Computed values

- tetragonal Bi4 Te1 Y5 in I4/m, No. 87: HSE06 (remark: doubtful: it includes the strain energy of another functional's geometry) formation energy per atom -1.25 eV/atom
- hexagonal Ge6 Ni6 Y1 in P6/mmm, No. 191: PBEsol average volume per atom 13.5 Å³/atom
- tetragonal ordered K$_{0.2}$Na$_{0.8}$I in I4/mmm, No. 139, (100)-oriented surface, 9.3 Å film: MS-PBEl ionization potential (IP) 5.57 eV
- Hf2Ti4In3 in C2/m: r²SCAN unit-cell parameter a 14.93 angstrom, lattice constant b 3.211 angstrom, cell parameter along the c axis 7.902 angstrom
- tetragonal Hf2 Mg2 Ti1 in I4/mmm, No. 139, (110)-oriented surface, 4.2 Å film: PBEsol E$_{surf}$ 1.45 J/m2
- orthorhombic Ge1 O1 Sr3 in Imma, No. 74: PBEsol average volume per atom 25.2 Å³/atom; vs experiment: Ge1 O1 Sr3 (Pnma): volume = 25.73 Å³/atom (diffraction)
- tetragonal Pd3 Ru1 Sc4 in P4/mmm, No. 123, Ni at the Ru position, 1 in 4: r²SCAN substitution energy E$_{sub}$ 0.67 eV
- rhombohedral Ba2 Mg17 in R$\bar{3}$m, No. 166, Sr at the Ba position, 1 in 4: AM05 (remark: doubtful: it includes the strain energy of another functional's geometry) substitution energy E$_{sub}$ 0.22 eV